Q: What does DFT (PBEsol) give for CrPt4AuP (P4/mmm)?
A: The net magnetization is 0.54 μ_B/atom.

Task: estimate the SevenNet-0 (machine-learned potential) result for rhombohedral Cd2Pb3Se5 (R-3m) (-1% uniaxial strain along [11-20]).
Answer: total energy per atom referenced to zero strain 0.370 meV atom⁻¹ and uniaxial stress σ (positive in tension) -0.439 GPa

Task: estimate the MACE-MPA-0 (machine-learned potential) result for tetragonal Ni2CuTi5 (P42/mmc).
Answer: vt (polycrystal) 2.481 km/s and ΘD (elastic) 341.9 K

Task: estimate the revTPSS result for tetragonal InMoHf2 (P4/mmm).
Answer: cell volume per atom 19.5 A^3/atom

Q: What does DFT (r2SCAN) give for Li3NpS4 (C2/c) (remark: doubtful: it includes the strain energy of another functional's geometry)?
A: The energy per atom referenced to the Fmmm atomic arrangement is -19.94 meV atom⁻¹.

Task: estimate the N12-SX result for tetragonal Ag2Cs3I (P4/mmm).
Answer: theoretical band-gap energy 0.43 eV

Task: estimate the PBEsol+D3(BJ) result for hexagonal BiF3 (P63/mmc).
Answer: cell volume per atom 12.5 A^3/atom
Experimentally, BiF3 (Fm-3m) has a volume of 12.09 Å³/atom (295 K, diffraction).

Q: What does WC give for hexagonal AlGaRh2Hf2 (P-6m2) (on the lattice of Ti2Rh2GaAl)?
A: The electronic DOS in a window of about ±0.2 eV centered on the Fermi energy is 0.472 states/eV per atom.